First-principles data

KCdCO3F (P-6m2) by r²SCAN => length of lattice vector a 5.052 Å, length of lattice vector c 4.436 Å, crystallographic density D_x 3.904 g/cm^3, average nearest-neighbor distance 1.763 Å; vs lab value: a = 5.132, c = 4.432 Å (293 K, diffraction)
Fe7Pt (Cmmm), biaxial ε_∥ = +2%, (010) plane by GGA-PBEsol => length of lattice vector a 2.909 Å, lattice constant b 4.080 Å, length of lattice vector c 16.22 Å, crystallographic density D_x 10.11 g/cm^3, average nearest-neighbor distance 2.452 Å, shortest Fe–neighbor distance in the first coordination shell 2.435 Å